compound; symmetry; case; functional; remark; computed smallest direct gap [eV]; observed
Ag2SnS2Te; No. 36; ε_[100] = +1%, uniaxial; r2SCAN; -; 0.499; -
C6H12S2; No. 2; at 0.5 gigapascals; evGW0@r²SCAN; -; 5.284; -
InGaAlN3; No. 107; -; PBEsol; doubtful: the gap is so narrow that the bands may be crossed or inverted; 1.529; -
WO3; Pbcn; +3.6% uniaxial strain along [001]; r2SCAN; -; 2.032; unstrained WO3 (P21/c): smallest direct gap = 3.5 eV (direct optical gap, photoelectrochemical)
SiAsH6F; R3m; -; LDA; -; 4.534; -
GaAl3P3Bi; No. 160; -; TASK; -; 0.966; -
K3SbBr6; No. 225; -; WC; -; 2.805; -
Ag2SbOF5; No. 44; -; r2SCAN; doubtful: two programs disagree under PBEsol; 1.637; -
MgSnAs2O8; No. 12; -; HSE06; -; 3.709; -
Ca6HfS8; No. 225; ε_[111] = -3%, uniaxial; r2SCAN; -; 2.520; -
Cu2ZnGeS3Te; No. 1; at 6 gigapascals; HSE06; -; 1.208; -
K2O; -; sheet, on the lattice of Tl2O; PBEsol+SOC; doubtful: the gap is so narrow that the bands may be crossed or inverted; 0.093; -
LuS2; C2/m; -; r²SCAN+D3(BJ); -; 2.420; -
BaLa2O4; No. 63; -; SCAN; -; 3.121; -
YTaO4; No. 36; ε = +3% along [001], all other strain components zero; HSE06; -; 5.294; unstrained YTaO4 (C2/c): band gap = 5.0 eV (transmittance)
NaMg4PAs2; No. 123; -; r2SCAN; -; 1.555; -